Computed values

rhombohedral MgCaGe2Si2 in R3m, neutral Ge_Si defect (site 1 of 2), 24-atom cell, from the pure elements by DFT (PBEsol) => defect formation enthalpy ΔH_f -0.1 eV
Sn2S3Se in C2/m, sheet, 1 layer by DFT-LDA => electron affinity χ 5.5 eV
AuInTe2 in P3m1, (11-20) surface, 6.9 Å film by DFT (PBE) => electron affinity χ 4.2 eV
cuprite-type silver oxide, (111)-oriented surface, 8.0 Å film by HSE06+D3(BJ)-ATM => theoretical minimum direct energy gap 1.624 eV; vs experiment: bulk Ag2O (Pn-3m): band gap = 1.2 eV
YScIn2N4 in R-3m, Ga substituting for Sc, 1 in 4 by DFT (PBEsol) => substitutional energy 4.3 eV
monoclinic Sn8Cu5Au3 in P2/m by PET-MAD-S 1.6 (machine-learned potential) => Hill-averaged shear modulus G_H 27.02 GPa, Young's modulus (Voigt–Reuss–Hill average) 73.13 GPa, Poisson's ratio ν_H in the Hill approximation 0.353
K4ZnP2 in R-3m, (11-20) surface, 13.9 Å film by HSE06@PBE => theoretical energy gap 1.1 eV
pyrite-type CdSe2 in Pa-3, (001)-oriented surface, 10.1 Å film by PET-OMat-S (machine-learned potential) => specific surface energy 0.2 J m-2
cuprite (cuprous oxide), (111)-oriented surface, 7.3 Å film by vdW-DF-cx (remark: doubtful: it includes the strain energy of another functional's geometry) => specific surface energy 1.0 J m-2
monoclinic Hf2CN in C2/m, (100)-oriented surface, 9.7 Å film by DFT (PBE) => near-Fermi-level density of states (DOS, window half-width ≈ 0.2 eV) 0.386 states/eV per atom
Ga5BP6 in P3m1 by r2SCAN meta-GGA => a-axis length 3.740 angstrom, lattice parameter c 18.64 angstrom
tetragonal ordered Sc0.25In0.75N in P4/mmm, neutral V_In defect (site 2 of 2), under -3% of biaxial strain in the (001) plane, 32-atom cell by DFT (PBE) (remark: doubtful: the moment doesn't fit the electron count, so bands are partly filled on this k-mesh) => cell spin magnetic moment 1.264 μ_B, largest on-site spin moment 0.145 μ_B
hexagonal ordered W0.5Mo0.5N in P63/mmc by DFT (PBE) => a-axis length 2.864 angstrom, lattice parameter c 11.48 angstrom, volumetric mass density 12.54 g/cm3, average nearest-neighbor distance ⟨d_NN⟩ 2.168 angstrom, minimum interatomic distance 2.146 angstrom
PtPdGe2 in Pmn21, (100) surface, 5.5 Å film by DFT (PBE) => average nearest-neighbor distance ⟨d_NN⟩ 2.489 angstrom, film thickness t from the outermost nuclear positions 3.619 angstrom, minimum interatomic distance 2.473 angstrom
NiAs-type SnIr in P63/mmc, (10-10)-oriented surface, 13.8 Å film by DFT (PBE) (remark: doubtful: it includes the strain energy of another functional's geometry) => specific surface energy 1.2 J m-2
Hf2TaS5Se in Cm, sheet, 1 layer by DFT (PBE) (remark: doubtful) => E_vac − E_F 5.1 eV
tetragonal BiLi4Ag2Sb in P4/nmm, neutral Bi_Sb defect, 32-atom cell by PBE+D3(BJ) => near-Fermi-level density of states (DOS, window half-width ≈ 0.4 eV) 0.168 states/eV per atom
A15 GaMo3, Al_Ga defect, 1 in 8 by DFT (PBE) => substitutional energy -0.3 eV
rhombohedral ZnCd3Te3Se in R3m by PET-OMAD-S (machine-learned potential) => K_0 44 GPa
HfZrSe2Te2 in P3m1, neutral Se vacancy (next to 3 Zr), 24-atom cell, from the pure elements by DFT (PBE) (remark: doubtful: it includes the strain energy of another functional's geometry) => defect formation enthalpy ΔH_f 3.4 eV
WSeTe in P-6m2, neutral W-on-Se antisite, 24-atom cell by rev-vdW-DF2 => mean outward NN displacement Δr around the defect -0.184 angstrom, maximum host-atom displacement 0.184 angstrom
B1 cadmium oxide, (001)-oriented surface, 4.7 Å film by DFT (PBEsol) => E_vac − E_F 5.0 eV
monoclinic ZnMg2O3 in P21/m by PBE0@PBE => theoretical largest E_g near the Fermi energy 5.704 eV, theoretical energy gap between occupied and unoccupied states 5.704 eV
η-Sn4Au in Ccce, (001)-oriented surface, 6.6 Å film by DFT (PBE) => average nearest-neighbor distance ⟨d_NN⟩ 2.741 angstrom, film thickness t from the outermost nuclear positions 4.790 angstrom, minimum interatomic distance 2.725 angstrom
Cs3RbPt2Cl12 in P-4m2 by DFT (PBE) => formation enthalpy -1.3 eV per atom
tetragonal In2AuNi3 in I4mm, (100)-oriented surface, 7.8 Å film by r2SCAN meta-GGA => E_vac − E_F 4.5 eV
beta-Si3N4 in P63/m, neutral Li interstitial, 28-atom cell, N-rich by revTPSS (remark: doubtful: it includes the strain energy of another functional's geometry) => defect formation enthalpy ΔH_f 2.1 eV
CdI2-type magnesium iodide by PBE+D3(BJ) => theoretical energy gap 3.5 eV
monoclinic dicopper tin trisulfide, (010)-oriented surface, 5.8 Å film by PW91 => ionization energy 4.9 eV; vs experiment: Cu2SnS3 (Cc): ionisation energy = 5.18 eV (powder, photoemission yield spectroscopy)
NaCl-type lanthanum monotelluride, Y_La defect, 1 in 16 by DFT (PBEsol) => near-Fermi-level density of states (DOS, window half-width ≈ 0.4 eV) 0.711 states/eV per atom
tetragonal lithium hydroxide in P4/nmm, Mg_Li defect, 1 in 16 by rev-vdW-DF2 => theoretical largest E_g near the Fermi energy 3.650 eV, theoretical energy gap between occupied and unoccupied states 0.000 eV
β-manganese pyrovanadate, neutral Vac_O defect (4-fold site), 33-atom cell by SCAN => cell spin magnetic moment 32 μ_B, largest on-site spin moment 4.415 μ_B